Compound & Symmetry & Case & lab value & Theory & Remark & Result \\
\hline
Ga₃AsSb₂ & P3m1, No. 156 & Sn replacing Ga (SnGa) (next to 1 As and 3 Sb), substituted fraction x = 1/12 & - & r2SCAN+rVV10 & doubtful: it includes the strain energy of another functional's geometry & ΔE_sub 1.20 eV \\
BiInSb₄Te₉ & Cm, No. 8 & - & - & PET-MAD-S 1.6+D3(BJ) (machine-learned potential) & without LO-TO splitting & highest optical phonon frequency at Γ 176 1/cm \\
NiTi₂ & Fm3̄m, No. 225 & - & - & PBEsol & - & a-axis lattice constant 5.765 Å; crystal density 5.354 g/cc; nearest-neighbor distance averaged over all atoms 2.496 Å; shortest interatomic distance 2.496 Å \\
MnMoN₂ & P6₃/mmc, No. 194 & - & - & r2SCAN & - & net spin moment 0.66 Bohr magnetons per atom \\
(110) Heusler MnCo₂Si surface & Fm3̄m, No. 225 & 7.9 Å thick layer & - & PBEsol & - & work function Φ 4.88 eV \\
B₂Nb₂SO₇ & Cm, No. 8 & - & - & MACE-MPA-0 (machine-learned potential) & - & transverse sound velocity vt of the polycrystalline aggregate 3.759 km s⁻¹; Debye temperature from elastic constants 563.4 K \\
Al3PSb2 & Imm2 & (100) surface, 4.2 Å film & - & HSE06@PBE & - & electron affinity (EA) 3.45 eV \\
Hf₃C₂N & C2/m, No. 12 & Nb replacing Hf (NbHf) (site 1 of 2), substituted fraction x = 1/15 & - & PBEsol & - & a-axis lattice constant 5.579 Å; b-axis lattice constant 9.682 Å; unit-cell parameter c 3.228 Å; ⟨dNN⟩ (dopant site, 6-fold coordination) 2.266 Å; relative change in volume per atom -0.657 % \\
La5Bi3 & P63/mcm & Sn substituting for Bi, 8.33% Sn & - & PBEsol & - & N(E) within ~0.4 eV of EF 1.011 states/eV per atom \\
Mo2S3Se & C2/m & sheet, 1 layer & - & LDA & doubtful & electron affinity (EA) 3.85 eV \\
(101̄0) cinnabar HgTe surface & - & 13.7 Å thick layer & HgTe (F-43m): electron affinity = 5.5 eV & PBE & - & electron affinity (EA) 4.07 eV \\
LuScSi₂O₇ & C2, No. 5 & neutral O vacancy (VO) (site 3 of 4), 33-atom simulation cell & - & r2SCAN+rVV10 & - & computed width of the largest electronic gap close to EF 4.220 eV; computed HOMO-LUMO gap 4.220 eV \\
(010) SnMgO₂ surface & P2₁/m, No. 11 & 5.3 Å thick layer & - & HSE06@PBE & - & computed lowest direct band-gap energy E_dir 2.393 eV \\
HfMoCN & P3m1, No. 156 & neutral C vacancy (VC), 36-atom supercell, elemental reference states & - & MACE-MPA-0 (machine-learned potential) & doubtful: it relaxed to a cell whose proportions differ from the given one's by over 8% & defect formation enthalpy ΔHf 0.71 eV \\
(100) ZrRuNiSi₂ surface & I4̄m2, No. 119 & 5.8 Å thick layer & - & PBE & - & nearest-neighbor distance averaged over all atoms 2.405 Å; film thickness t from the outermost nuclear positions 4.112 Å; shortest interatomic distance 2.265 Å \\
YHg & Pm-3m & neutral Hg interstitial, 32-atom cell, Y-rich & - & PBEsol & - & defect formation enthalpy ΔHf 3.45 eV \\
(010) MoGeO₄ surface & Cmmm, No. 65 & 6.7 Å thick layer & - & SevenNet-0 (machine-learned potential) & not the ground state & surface energy 0.57 J/m2 \\
Hg₆Se₅Te & P3m1, No. 156 & neutral Hg vacancy (VHg) (site 3 of 6), 36-atom supercell, elemental reference states & - & r2SCAN & - & defect formation enthalpy ΔHf 1.97 eV \\
YTiGe & P4/nmm, No. 129 & - & volume = 20.85 Å³/atom (diffraction) & MACE-MPA-0 (machine-learned potential) & - & average volume per atom 20.9 A^3/atom \\
matlockite (PbFCl) & P4/nmm, No. 129 & S replacing Cl (SCl), substituted fraction x = 1/8 & - & PBEsol & - & total spin moment per cell 1 Bohr magnetons; maximum site-projected spin moment 0.636 Bohr magnetons \\
MoPtNi & Imm2 & (100) surface, 6.7 Å film & - & PBEsol & - & N(E) within ~0.2 eV of EF 1.099 states/eV per atom \\
beta-Sn₃N₄ & - & - & - & rev-vdW-DF2 & doubtful: the gap is so narrow that the bands may be inverted & harmonic average of the effective mass of holes over crystal directions 3.669 m₀ \\
WMo & Cmmm, No. 65 & Nb replacing Mo (NbMo), x_Nb = 25% & - & PBEsol & - & N(E) within ~0.4 eV of EF 0.488 states/eV per atom \\
InGaSSe & P-3m1 & sheet, 1 layer & - & r2SCAN+rVV10 & - & computed bandgap energy 1.77 eV \\